GaCdInO4 [R3m, No. 160], at 7.5 GPa by r2SCAN → computed smallest valence-to-conduction band gap at the same k-point 1.363 eV
Lu2YSc3O9 [P3m1, No. 156], +1.5% biaxial strain in the (0001) plane by AM05 → computed smallest valence-to-conduction band gap at the same k-point 3.693 eV
RbAlSiO4 [P63, No. 173], -3% uniaxial strain along [11-20] by HSE06@PBE → computed smallest valence-to-conduction band gap at the same k-point 6.387 eV
β-Si3N4 [P63/m], -1% biaxial strain in the (10-10) plane by PBEsol → computed smallest valence-to-conduction band gap at the same k-point 4.514 eV [experimental value: unstrained Si3N4 (c (cubic), Fd-3m): band gap 4.8 eV]
1T-HfSe2 [P-3m1, No. 164] by GW (G₀W₀@PBEsol) → computed smallest valence-to-conduction band gap at the same k-point 2.099 eV [experimental value: smallest direct gap 2.02 eV (1T, reflectivity)]
ZrPtSe4 [P-3m1] by r²SCAN+rVV10 (remark: doubtful: the gap is so narrow that the bands may be crossed or inverted) → computed smallest valence-to-conduction band gap at the same k-point 0.915 eV
In3P2As [Imm2, No. 44], +4.5% uniaxial strain along [100], other dimensions held by HSE06 → computed smallest valence-to-conduction band gap at the same k-point 0.490 eV
α-Ga2O3 [R-3c], -2.4% biaxial strain in the (0001) plane by LAK → computed smallest valence-to-conduction band gap at the same k-point 4.407 eV [experimental value: unstrained Ga2O3 (corundum, R-3c): smallest direct gap 5.32 eV]
Pb2ZrTiO6 [R3m, No. 160], +1% biaxial strain in the (0001) plane, other dimensions held by LDA → computed smallest valence-to-conduction band gap at the same k-point 2.661 eV
zinc-blende SiSn by r2SCAN → computed smallest valence-to-conduction band gap at the same k-point 1.022 eV
Pb2HfSnO6 [Pmm2, No. 25] by LDA → computed smallest valence-to-conduction band gap at the same k-point 2.107 eV
cotunnite-type SrH2 [Pnma] by HSE06@PBE → computed smallest valence-to-conduction band gap at the same k-point 4.965 eV
PbSiCTe [R3m] by HSE06+SOC → computed smallest valence-to-conduction band gap at the same k-point 0.922 eV
ScAlN2 [P4/mmm, No. 123], +3% shear strain between [100] and [001] by GW (G₀W₀@PBE) → computed smallest valence-to-conduction band gap at the same k-point 1.711 eV
Ga5AlSb6 [P3m1] by WC (remark: doubtful: the gap is so narrow that the bands may be crossed or inverted) → computed smallest valence-to-conduction band gap at the same k-point 0.082 eV
GeSi4C5 [Imm2, No. 44] by GFN1-xTB (tight binding) → computed smallest valence-to-conduction band gap at the same k-point 2.151 eV
In2GaAlO6 [R3, No. 146], -2.25% uniaxial strain along [1-100] by HSE06@PBE → computed smallest valence-to-conduction band gap at the same k-point 3.821 eV
PbAs2S4 [Pnma, No. 62], +1.5% biaxial strain in the (010) plane by LDA → computed smallest valence-to-conduction band gap at the same k-point 0.932 eV
Al2CO [P-6m2, No. 187], at 6 GPa by GW (G₀W₀@PBE) → computed smallest valence-to-conduction band gap at the same k-point 3.479 eV
Pb4S3Se [Pmmm], -1.2% biaxial strain in the (001) plane by PBEsol → computed smallest valence-to-conduction band gap at the same k-point 0.261 eV
Na2CaOF2 [P4/mmm, No. 123], +1% uniaxial strain along [001] by HSE06@PBE → computed smallest valence-to-conduction band gap at the same k-point 3.788 eV
wurtzite AlAs [P63mc], -1.5% biaxial strain in the (0001) plane by PBE → computed smallest valence-to-conduction band gap at the same k-point 1.816 eV [experimental value: unstrained AlAs (zincblende, F-43m): smallest direct gap 3.14 eV (300 K, transmission)]
Ti5SiN8 [I-4], +2% uniaxial strain along [100] by PBE → computed smallest valence-to-conduction band gap at the same k-point 1.266 eV
HfSnSe4 [P-3m1, No. 164] by r²SCAN+rVV10 → computed smallest valence-to-conduction band gap at the same k-point 1.318 eV